monoclinic cuprous chromite [#12], -0.5% (001) biaxial strain by PBEsol -> first-shell Cu bond distance (max.) 1.841 Å, lattice strain Δd/d$_{0}$ of the (001) planes 0.308 %
Pt [Fm-3m] by PBEsol -> atomic volume 15.0 A^3/atom [experiment: volume = 15.08 Å³/atom (diffraction)]
cubic PtLi [#198] by PBEsol -> electronic density of states near the Fermi level (within about 0.2 eV) 0.602 states/eV per atom
hexagonal Pt$_{6}$GeSi$_{2}$ [#174], -1.5% (0001) biaxial strain by r2SCAN -> lattice parameter a 6.437 Å, unit-cell parameter c 3.702 Å, density 16.24 g cm⁻³, average distance from each atom to its closest neighbor 2.429 Å, shortest Si–X distance (X in the first shell) 2.382 Å, first-shell Si bond distance (max.) 2.654 Å
hexagonal MoNbN$_{2}$ [#187], +2% (0001) biaxial strain by PW91 -> atomic volume 10.8 A^3/atom
rhombohedral FeMn$_{3}$Si$_{4}$ [#146], applied [1-100]–[0001] shear of +4.5% by PBEsol -> average distance from each atom to its closest neighbor 2.258 Å, shortest Si–X distance (X in the first shell) 2.242 Å, first-shell Si bond distance (max.) 2.817 Å
tetragonal HfZrO$_{4}$ [#115], +1% (001) biaxial strain by PBE -> lowest ω$_{opt}$(Γ) (< 0 if imaginary) -25.61 1/cm
orthorhombic Al$_{4}$Co$_{6}$TaHf [#25] by PBE -> electronic density of states near the Fermi level (within about 0.4 eV) 0.513 states/eV per atom, spin polarization near the Fermi level 23.61 %, maximum spin magnetic moment on a single atom 0.607 μ_B
cubic Ag$_{2}$LiSb [#225] by PBEsol -> lowest ω$_{opt}$(Γ) (< 0 if imaginary) 81.97 1/cm
tetragonal SrTiO3 [I4/mcm], -1% biaxial strain in the (001) plane by GLLB-SC (remark: doubtful) -> directional harmonic mean hole mass ⟨1/m$_{h}$*⟩⁻¹ 1.984 m0
Mo6PtAl [Pm-3], +1.5% uniaxial strain along [111] by MACE-MPA-0 (machine-learned potential) -> atomic volume 15.7 A^3/atom
tetragonal ZrCs$_{2}$F$_{4}$Br$_{2}$ [#123], uniaxially strained by +2% along [001] by PET-MAD-S 1.6 (machine-learned potential) -> atomic volume 25.6 A^3/atom
L12 GaPt$_{3}$ by PBEsol -> electronic density of states near the Fermi level (within about 0.2 eV) 0.623 states/eV per atom, avg. Fermi velocity v$_{F}$ 3.554 10⁵ m/s
HfTiO4 [C2/m] by PBEsol -> lowest ω$_{opt}$(Γ) (< 0 if imaginary) 35.18 1/cm
trigonal HfSSe [#156], +3% (0001) biaxial strain by r2SCAN+D3(BJ) -> calculated band-gap energy 1.13 eV
HgZn4Se4Te [Imm2] by PBE+D3 -> directional harmonic mean hole mass ⟨1/m$_{h}$*⟩⁻¹ 0.119 m0
tetragonal MnAuAs [#129] by PET-OMat-S (machine-learned potential) (remark: not the ground state; without LO-TO splitting) -> top zone-centre optical mode 185 1/cm
NbWTe4 [Pmn21] by PBE+D3(BJ) -> electronic density of states near the Fermi level (within about 0.4 eV) 0.374 states/eV per atom
Mg2Cd3O5 [Imm2], on the lattice of Mg2Zn3O5 by r2SCAN -> directional harmonic mean hole mass ⟨1/m$_{h}$*⟩⁻¹ 1.484 m0
tetragonal CdBaSbF [#129] by HSE06@PBE -> calculated E$_{g}$^dir 0.840 eV
monoclinic zirconium disulfide [#14] by HSE06 -> calculated E$_{g}$^dir 1.762 eV
InSnO3Br [Pmmm] by PBEsol -> heat of formation -1.10 eV/atom
trigonal AlGa$_{5}$N$_{5}$P [#156], +4.5% (0001) biaxial strain by PBE -> lattice parameter a 3.447 Å, unit-cell parameter c 16.07 Å, density 4.785 g cm⁻³, average distance from each atom to its closest neighbor 2.013 Å, shortest N–X distance (X in the first shell) 1.979 Å, first-shell N bond distance (max.) 2.070 Å
trigonal tellurium by PBE+D3 (remark: doubtful: the gap is so narrow that the bands may be crossed or inverted) -> calculated E$_{g}$^dir 0.124 eV [experiment: band gap = 0.33 eV]
rhombohedral NiAgAsCl [#160], -0.75% (0001) biaxial strain by vdW-DF-cx -> atomic volume 17.6 A^3/atom
orthorhombic TiSi$_{2}$O$_{6}$ [#21], +1.5% (001) biaxial strain by RPBE -> calculated E$_{g}$^dir 4.304 eV
cubic Al$_{3}$ScN$_{4}$ [#215] by PBE -> atomic volume 11.6 A^3/atom
As2Sb2S3Te3 [Cm] by PET-OMat-S (machine-learned potential) (remark: doubtful: it relaxed to a cell whose proportions differ from the given one's by over 8%) -> heat of formation -0.07 eV/atom
Fe3Co [Cmmm] by LDA -> magnetization M 2.15 μB per atom [experiment: Fe3Co (phase not stated): saturation moment per atom = 2.5 μB (approximate peak value of Fe-Co alloys near this composition)]
monoclinic PtHfS$_{4}$ [#10], uniaxially strained by -1% along [100] by PBE+D3(BJ) (remark: without LO-TO splitting) -> top zone-centre optical mode 348 1/cm
rhombohedral TiCuO$_{2}$ [#166], +1.5% (0001) biaxial strain by PBEsol -> lattice strain Δd/d$_{0}$ of the (0001) planes -0.851 %
orthorhombic NbVTl$_{6}$O$_{8}$ [#38] by PBE -> atomic volume 21.8 A^3/atom